According to r2SCAN meta-GGA, AlNbTi2 (P4/mmm) (in the Ti2MoAl lattice) has a mean distance to the nearest neighbour of 2.751 Å and a mean distance from the Nb site to its 14 nearest neighbours of 2.932 Å.
At the PET-OMat-S (machine-learned potential) level, TiRu4W3 (I4/mmm) shows a lowest optical phonon at the zone centre (negative if imaginary) of 94.23 cm⁻¹.
According to HSE06 hybrid DFT, PtSnSr2O6 (Fm-3m) has an onset of strong absorption (10 per μm) of 3.956 eV, a reflectance at 589 nm of 14.34 %, a refractive index at 589 nm of 2.219, an extinction coefficient at 589 nm of 0.002, a refractive index at 193 nm of 2.383 and an extinction coefficient at 193 nm of 1.147.
According to DFT-LDA, Cd3Mg2Te5 (R3m) has a mean electron mass of 0.08 m_e.
At the PET-OMat-S (machine-learned potential) level, Cu5Ag6Co (Immm) shows an energy of formation of 0.18 eV/atom.
As measured, unstrained Fe0.7Ni0.3 (alloy) has a saturation moment per atom of 2.272 μB (2 K, mean moment, mainly bcc with minor fcc before annealing). According to GGA-PBEsol, Ni3Fe7 (C2/m) (uniaxial ε_[001] = +2%, ε_⊥ = 0) has a net moment of 1.84 μB/atom.
At the MACE-MPA-0+D3(BJ) (machine-learned potential) level, Sn4TeS7 (P3m1) (ε_biax = +3% in the (0001) plane) (remark: without LO-TO splitting) shows a top optical phonon of 287 cm-1.
Experiment gives unstrained Lu2S3 (R-3c) a band gap of 3.2 eV. According to r2SCAN+D3(BJ), Lu2S3 (Pnma) (in the Sb2S3 lattice) has a calculated band gap of 1.93 eV.
According to GGA-PBEsol, Cs2N3Br (P4/mbm) has a mean electron mass of 0.69 m_e.
According to DD-RSH-CAM, C14H20CuF12N2O2 (P2/c) (at 1.5 GPa) has a calculated band gap of 9.31 eV.
According to r2SCAN meta-GGA, BaRh2Sb2 (I4/mmm) (on the lattice of BaRh2As2) has a density of states within about 0.2 eV of the Fermi level of 0.463 states/eV per atom.
At the MACE-MPA-0 (machine-learned potential) level, FeRb3H6 (Fm-3m) shows a shear modulus (Hill average) of 14.62 GPa, a Young's modulus (Hill average) of 36.82 GPa, an elastic constant C11 of 46.27 GPa, an elastic constant C12 of 15.14 GPa, an elastic constant C44 of 14.01 GPa and a Poisson's ratio (Hill average) of 0.260.
When Zn2La (Imma) is measured, a = 4.689, b = 7.638, c = 7.593 Å (diffraction, on the paper's own axes). According to GGA-PBEsol, Zn2La (Imma) (ε_biax = -0.75% in the (010) plane) has a lattice constant a of 4.570 Å, a lattice constant b of 7.573 Å, a lattice constant c of 7.228 Å, a density of 7.159 g/cm³, a mean distance to the nearest neighbour of 2.747 Å and a shortest distance from Zn to its first shell of neighbours of 2.572 Å.
At the r2SCAN+rVV10 level, Ni2ZnBr6 (P-31m) (in the CdNi2Br6 lattice) shows an elastic constant C44 of 5.03 GPa, a largest spin moment on one atom of 1.549 μB and a Poisson's ratio (Hill average) of 0.233.
At the TPSS level, Mo2RhPt (Cmmm) shows a density of states within about 0.2 eV of the Fermi level of 0.730 states/eV per atom and a mean Fermi velocity of 4.665 10⁵ m/s.
According to HSE06 hybrid DFT, MnPbBaO4 (I4mm) has a largest spin moment on one atom of 2.888 μB.
At the GGA-PBEsol level, Ni5Al2In (Cmmm) shows an energy of formation of -0.39 eV/atom.
At the GGA-PBEsol level, Ag2LiSbTe4 (I-42m) shows an energy of formation of -0.13 eV/atom.
According to AK13, In2CaS4 (I422) has a mean electronic relative permittivity of 4.808, a long-wavelength refractive index (mean over directions) of 2.193 and a birefringence (extraordinary less ordinary index) of 0.264.
In experiments on unstrained Cu2ZnSnSe4 (I-4), a = 5.695, c = 11.342 Å (295 K, neutron powder Rietveld refinement). In experiments on unstrained Cu2ZnSnSe4 (tetragonal, I-4), the density is 5.68 g/cm³. According to r2SCAN meta-GGA, kesterite Cu2ZnSnSe4 (I-4) (+1.5% biaxial strain in the (110) plane) has a lattice constant c of 11.56 Å, a density of 5.527 g/cm³, a mean distance to the nearest neighbour of 2.453 Å, a shortest distance from Sn to its first shell of neighbours of 2.590 Å, a longest distance from Sn to its first shell of neighbours of 2.603 Å and a strain normal to the (110) plane of -1.146 %.
According to B1WC, PbBeNa2P2 (P3m1) has a calculated smallest direct gap of 1.374 eV.
When CaB2O4 (Pccn) is measured, the volume is 10.35 Å³/atom (diffraction). At the DFT-LDA level, CaB2O4 (Cccm) shows a volume of 9.2 Å³/atom.
According to GGA-PBEsol, a two-dimensional structure of SnSe (biaxially strained in plane by +6%) (remark: without LO-TO splitting) has a top optical phonon of 211 cm-1.
According to PBEsol+DMFT, Au4V (C2/m) (strained +2.4% in shear between [010] and [100]) has a largest lasting moment of a d shell in the paramagnet of 2.785 μB and a largest instantaneous moment of a d shell of 3.103 μB.